Computed values

- hexagonal ScCo6Ge4Si2 (space group No. 191), (10-11) face, film 3.7 angstroms in thickness: vdW-DF3-opt2 (remark: doubtful: it includes the strain energy of another functional's geometry) E_surf 1.81 J m-2
- stannite-type silver zinc tin sulfide: B3PW91 calculated maximum gap around the Fermi energy 1.684 eV, calculated E_LUMO − E_HOMO 1.684 eV
- trigonal chromium sulfide chloride (CrSCl) (space group No. 156), 2D sheet, 2-layer: HSE06 hybrid DFT largest atomic spin magnetic moment 3.018 μ_B
- rhombohedral Zr2GaN (space group No. 160), (11-20) face, film 8.1 angstroms in thickness: HISS calculated bandgap energy 0.00 eV
- rhombohedral CoCu (space group No. 166), (10-11) face, film 8.5 angstroms in thickness: r2SCAN meta-GGA electronic density of states near the Fermi level (within about 0.2 eV) 0.599 states/eV per atom, spin polarization near the Fermi level -50.18 %, largest atomic spin magnetic moment 1.976 μ_B
- HfTiPt2Se8, 2D sheet: DFT-LDA valence band maximum below the vacuum level 5.52 eV
- MgZrSb (space group I4/mmm), (001) surface, 7.4 Å film: r2SCAN meta-GGA calculated bandgap energy 0.00 eV
- hexagonal Zr3N2S (space group No. 194), neutral vacant S site (Va_S), 48-atom supercell, referenced to the pure elements: DFT (PBEsol) defect formation enthalpy ΔH_f 4.00 eV
- MnFe2Ge (space group Fm-3m), (110) surface, 7.9 Å film: DFT-LDA (remark: doubtful) net magnetization 0.48 μB per atom
- cubic NbCo4Ni (space group No. 216), neutral Nb antisite on the Ni site (Nb_Ni), 24-atom supercell, referenced to the pure elements: vdW-DF-C09 (remark: doubtful: it includes the strain energy of another functional's geometry) defect formation enthalpy ΔH_f -0.95 eV
- Lu5Sn3 (space group P63/mcm), Ti substituting for Lu (8-fold site), 10% Ti: DFT (PBEsol) lattice parameter a 8.591 Å, cell length c 6.145 Å, doped-site bond distance d_avg, averaged over the 8 nearest neighbours 3.002 Å, lattice volume change on a per-atom basis -3.243 %
- monoclinic Pt7Cu5 (space group No. 12), (010) face, film 4.0 angstroms in thickness: DFT (PBEsol) electronic density of states near the Fermi level (within about 0.2 eV) 1.203 states/eV per atom
- tetragonal Sr3Co2O4Cl2 (space group No. 139), (101) face, film 11.4 angstroms in thickness: DFT (PBEsol) vacuum work function 3.91 eV
- tetragonal TaIr2 (space group No. 141), (001) face, film 12.0 angstroms in thickness: DFT (PBEsol) electronic density of states near the Fermi level (within about 0.2 eV) 0.635 states/eV per atom
- hexagonal Sc3RuRh2Ga3 (space group No. 189), (10-10) face, film 12.6 angstroms in thickness: DFT (PBEsol) vacuum work function 3.99 eV
- tetragonal indium monotelluride (InTe) (space group No. 140), (101) face, film 5.4 angstroms in thickness: MS2 E_vac − E_CBM 4.08 eV
- tetragonal LaCoNiP2 (space group No. 119), (100) face, film 5.7 angstroms in thickness: r2SCAN meta-GGA E_surf 1.49 J m-2
- monoclinic Sr4SSe3 (space group No. 13), Sb at the Se position (Sb_Se) (site 3 of 3), substitution level 1/12: r2SCAN meta-GGA total spin moment per cell 1 μ_B, largest atomic spin magnetic moment 0.529 μ_B
- chalcopyrite magnesium germanium phosphide, Si at the Mg position (Si_Mg), substitution level 1/8: r2SCAN meta-GGA lattice parameter a 5.767 Å, cell length c 10.46 Å, doped-site bond distance d_avg, averaged over the 4 nearest neighbours 2.302 Å, lattice volume change on a per-atom basis -1.376 %
- GaAl3N3As (space group P3m1), (11-20) surface, 8.2 Å film: HSE03+SOC calculated bandgap energy 0.84 eV
- hexagonal HfAuIn (space group No. 187), (11-20) face, film 11.7 angstroms in thickness: optB86b-vdW calculated bandgap energy 0.00 eV
- HfSnSSe3, neutral S-on-Sn antisite in a sheet, 24-atom cell: DFT (PBEsol) (remark: doubtful) valence band maximum below the vacuum level 6.11 eV
- monoclinic AlB5P5As (space group No. 6): HSE06 hybrid DFT calculated maximum gap around the Fermi energy 0.611 eV, calculated E_LUMO − E_HOMO 0.611 eV
- Zr2Sn2S3Se5 (space group P3m1), neutral Sn-on-S antisite (site 3 of 3), 36-atom cell: r2SCAN+rVV10 average outward displacement of the defect's nearest neighbors 0.123 Å, greatest distance moved by any host atom 0.123 Å
- Co8B3C (space group C2/m): r2SCAN meta-GGA average distance d_avg from C to the 6 nearest atoms 1.907 Å, average distance d_avg from B to the 6 nearest atoms 1.990 Å
- monoclinic pentamagnesium digallide (Mg5Ga2) (space group No. 15): DFT (PBEsol) volume 20.1 Å3/atom [experiment: Mg5Ga2 (Ibam): volume 20.68 Å³/atom (diffraction)]
- MnPtCuAl (space group F-43m), (110) surface, 10.6 Å film: DFT (PBEsol) net magnetization 0.97 μB per atom
- tetragonal La2Rh2Bi (space group No. 127), (100) face, film 11.5 angstroms in thickness: WC (remark: doubtful: it includes the strain energy of another functional's geometry) E_surf 1.09 J m-2
- MgCdSSe (space group Cm), (010) surface, 8.3 Å film: DFT (PBEsol) valence band maximum below the vacuum level 6.18 eV
- monoclinic ScAg3P2O8 (space group No. 12): vdW-DF-cx volume 12.3 Å3/atom
- rhombohedral SiGeSb2Se6 (space group No. 146): rev-vdW-DF2 Hill shear modulus 15.24 GPa, Young's modulus (Voigt–Reuss–Hill average) 38.78 GPa, highest Γ-point phonon frequency of the simulation cell 421.4 cm^-1, mixing energy relative to SiSbSe3 and GeSbSe3 in the R-3 structure -0.682 meV/atom, Poisson's ratio (Voigt–Reuss–Hill average) 0.273
- tetragonal Sc8Co6GaGe (space group No. 139): MACE-MPA-0 (machine-learned potential) aggregate shear-wave velocity V_S 2.863 km/s, Debye temperature derived from elastic moduli 377.2 K